Calculated properties

Q: What does MACE-MPA-0 (machine-learned potential) give for tetragonal HgBa2CuO4 in P4/mmm (uniaxial [100] strain of +1.5%)?
A: The volume is 19.1 Å³/atom.

Q: What does MACE-MPA-0 (machine-learned potential) give for tetragonal Li2SnBr4Cl2 in I4/mmm?
A: The volume is 31.0 Å³/atom.

Q: What does PET-MAD-S 1.6 (machine-learned potential) give for dolomite-type MgCdC2O6 in R-3?
A: The volume is 10.3 Å³/atom.
In the lab, MgCdC2O6 (R-3) shows a volume of 10.30 Å³/atom (diffraction).

Task: estimate the PBEsol result for FeCo4 in I4/mmm (-1% uniaxial strain along [100]).
Answer: volume 10.5 Å³/atom

Q: What does PBE give for monoclinic cadmium hafnate in C2/m?
A: The volume is 14.1 Å³/atom.

Q: What does LDA give for diamond cubic silicon?
A: The volume is 20.0 Å³/atom.
When it is measured, the volume is 20.02 Å³/atom (diffraction).

Task: estimate the PBE result for trigonal ordered Nb0.5Ta0.5N in P-3m1.
Answer: volume 10.9 Å³/atom

Task: estimate the vdW-DF-cx result for trigonal ordered In0.5Ga0.5N in P3m1.
Answer: volume 13.5 Å³/atom

Task: estimate the r²SCAN result for L10 NiFe.
Answer: volume 11.1 Å³/atom
Experiment gives it a volume of 11.49 Å³/atom (diffraction).

Q: What does r²SCAN give for tetragonal ordered AlTe0.5Se0.5 in P4/mmm?
A: The volume is 20.9 Å³/atom.

Q: What does PET-MAD-S 1.6 (machine-learned potential) give for β-silicon nitride?
A: The volume is 10.4 Å³/atom.
Experiment gives Si3N4 (P63/m) a volume of 10.42 Å³/atom (diffraction).

Task: estimate the PBE+D3(BJ) result for WMoS4 in Pmma.
Answer: volume 17.4 Å³/atom

Q: What does PBE give for cubic NbMo in Pm-3m?
A: The volume is 16.8 Å³/atom.

Q: What does PBE+D3(BJ) give for Nb2S2TeSe in R3m (-1.5% biaxial strain in the (0001) plane)?
A: The volume is 20.2 Å³/atom.

Task: estimate the r²SCAN result for In2AuSb3 in Imm2.
Answer: volume 33.1 Å³/atom

Q: What does PBEsol give for tetragonal GeSc2Se2Te2 in I-4m2 (under an applied pressure of 2 GPa)?
A: The volume is 24.7 Å³/atom.

Task: estimate the RPBE result for CdZnS2 in P-4m2 (+1% biaxial strain in the (110) plane).
Answer: volume 24.4 Å³/atom

Q: What does revPBE give for rhombohedral Nb2CSi in R-3m?
A: The volume is 14.6 Å³/atom.

Task: estimate the SCAN result for cubic MgAl2 in Fd-3m (+0.75% isotropic strain within the (001) plane).
Answer: volume 18.7 Å³/atom

Task: estimate the PBE+U result for tetragonal EuPt2As2 in P4/nmm.
Answer: volume 20.3 Å³/atom

Q: What does GFN1-xTB (tight binding) give for rhombohedral Ti8C5 in R-3m (under an applied pressure of 16 GPa)?
A: The volume is 11.1 Å³/atom.

Task: estimate the PBE result for orthorhombic ordered Mo5Ge1.5Si1.5 in Fmm2.
Answer: volume 14.9 Å³/atom

Task: estimate the SevenNet-0 (machine-learned potential) result for CdZn3S3Se in R3m (+2% biaxial strain in the (0001) plane).
Answer: volume 23.0 Å³/atom

Q: What does rev-vdW-DF2 give for rhombohedral Ge3BiGaTe6 in R3m (-2.4% isotropic strain within the (0001) plane)?
A: The volume is 28.3 Å³/atom.

Task: estimate the PBEsol result for orthorhombic TiVO4 in Cmmm (+0.5% isotropic strain within the (010) plane).
Answer: volume 10.1 Å³/atom

Q: What does PBE+U give for monoclinic NiCrF5 in C2/c?
A: The volume is 12.5 Å³/atom.

Q: What does PBEsol give for BaSO3 in P21/m?
A: The volume is 16.0 Å³/atom.

Q: What does r²SCAN give for Ag2AlGaS4 in I-4?
A: The volume is 21.4 Å³/atom.

Task: estimate the EAM (force field) result for trigonal FePtNi2 in P-3m1.
Answer: volume 11.8 Å³/atom

Task: estimate the PET-OMat-S (machine-learned potential) result for rhombohedral NaY2FeO6 in R-3 (uniaxial [0001] strain of +1.5%).
Answer: volume 12.5 Å³/atom

Q: What does PBEsol give for Ta2W2MoN5 in P3m1 (+2.4% biaxial strain in the (0001) plane)?
A: The volume is 10.6 Å³/atom.

Task: estimate the PBEsol result for Ge2Si3C3Sn2 in R3m.
Answer: volume 16.6 Å³/atom